DFT results

With r2SCAN meta-GGA, we obtain for 4H-zinc(II) sulfide (space group P63mc) (+1.2% strain applied along the [11-20] axis) (remark: without LO-TO splitting) a highest zone-center phonon of 339 cm-1. In experiments on unstrained ZnS (F-43m), the highest zone-centre phonon is 277 cm⁻¹ (Raman scattering at room temperature).
With HSE06 hybrid DFT, we obtain for HfVS2Te2 (space group P-6m2) a magnetic moment of 0.2 μB/atom.